Within DFT (PBEsol), Zr3C2 (P63/mmc) is found to have an E_form of -0.78 eV per atom.
Within WC, Cs2LiAlI6 (P4/mmm) is found to have an E_form of -1.52 eV per atom.
ordered InSe0.875S0.125 (Pm) was studied in PET-OMAD-S+D3(BJ) (machine-learned potential), where its E_form equals -0.45 eV per atom.
Lu2Sc3N5 (Immm) was studied in DFT (PBE) (remark: doubtful: it includes the strain energy of another functional's geometry), where its E_form equals -1.92 eV per atom.
WMo2VS8 (Pmm2) was studied in rev-vdW-DF2, where its E_form equals -1.02 eV per atom.
Within DFT (PBE), ordered Ge0.25Si0.75O2 (Immm) (remark: doubtful: it includes the strain energy of another functional's geometry) is found to have an E_form of -2.27 eV per atom.
lanthanum scandate (LaScO3) (P3m1) was studied in DFT-LDA, where its E_form equals -3.70 eV per atom.
Within DFT (PBEsol), HfCrN2 (P-6m2) is found to have an E_form of -0.93 eV per atom.
ordered Na0.5Li0.5BaP (P-62m) was studied in DFT (PBEsol) (remark: doubtful: it includes the strain energy of another functional's geometry), where its E_form equals -0.84 eV per atom.
AlN (P63/mmc) was studied in PET-OMAD-S (machine-learned potential) (remark: doubtful: it includes the strain energy of another functional's geometry), where its E_form equals -0.91 eV per atom. As measured, AlN (P63mc) has a formation enthalpy of -76.5 kcal/mol (298 K).
TaWMo4P6 (Pmm2) was studied in LAK (remark: doubtful: it includes the strain energy of another functional's geometry), where its E_form equals -0.61 eV per atom.
CsInCl2 (Cmcm) was studied in DFT (r2SCAN), where its E_form equals -1.54 eV per atom.
strontium disilicide (SrSi2) (P4132) was studied in PET-OMat-S (machine-learned potential), where its E_form equals -0.34 eV per atom. As measured, SrSi2 (I41/amd) has a formation enthalpy of -120.9 kJ/mol, or -0.4177 eV/atom (298 K, Knudsen effusion mass spectrometry and weight loss).
ordered Ge0.25Si0.75C (P3m1) was studied in PBEsol+SOC (remark: doubtful: it includes the strain energy of another functional's geometry), where its E_form equals -0.09 eV per atom.
AsSbSeTe2 (R3m) was studied in PET-MAD-S 1.6+D3(BJ) (machine-learned potential), where its E_form equals -0.13 eV per atom.
CaMn2Te3 (P-3m1) was studied in DFT (PBEsol) (remark: not the ground state), where its E_form equals -0.42 eV per atom.
Within DFT (PBE), Mg3Zn3S5Se (P3m1) is found to have an E_form of -1.09 eV per atom.
TmNiAl4 (Cmcm) was studied in DFT (PBE), where its E_form equals -0.54 eV per atom.
ordered Hg0.5Mg0.25Zn0.25S (P3m1) (P3m1-type order, 10% pairs of dissimilar atoms) was studied in PET-MAD-S 1.6+D3(BJ) (machine-learned potential), where its E_form equals -0.80 eV per atom.
Within RPBE, PbAlGeH (P3m1) is found to have an E_form of 0.20 eV per atom.
Within PET-OMAD-S (machine-learned potential), TiW4Ru5 (P4/mmm) is found to have an E_form of -0.04 eV per atom.
HfWTi2O8 (Pm) was studied in vdW-DF-C09, where its E_form equals -3.10 eV per atom.
TaNb3P4 (C2) was studied in DFT (PBE) (remark: doubtful: it includes the strain energy of another functional's geometry), where its E_form equals -1.02 eV per atom.
Within DFT-LDA, ordered In0.6Al0.4N (Imm2) (remark: doubtful: it includes the strain energy of another functional's geometry) is found to have an E_form of -0.76 eV per atom.
Within optB88-vdW, WTa3SeTe7 (Pm) is found to have an E_form of -0.32 eV per atom.
Within DFT (PBE), GeCO4 (C2) is found to have an E_form of -1.26 eV per atom.
NiFe7B4 (Cmm2) was studied in vdW-DF-cx (remark: doubtful: it includes the strain energy of another functional's geometry), where its E_form equals -0.37 eV per atom.
thallium gallium telluride (TlGaTe2) (R-3m) was studied in PET-OMat-S (machine-learned potential), where its E_form equals -0.22 eV per atom.
Y3TiN4 (Pm-3m) was studied in SevenNet-l3i5 (machine-learned potential), where its E_form equals -1.54 eV per atom.
Within DFT (PBEsol), ScAsSe2Te (R3m) (remark: doubtful: it includes the strain energy of another functional's geometry) is found to have an E_form of -0.73 eV per atom.
Within DFT (PBEsol), HfVN2 (P4/mmm) is found to have an E_form of -1.51 eV per atom.
Within PET-OMat-S (machine-learned potential), CoPdSi4 (P4/mmm) is found to have an E_form of -0.35 eV per atom.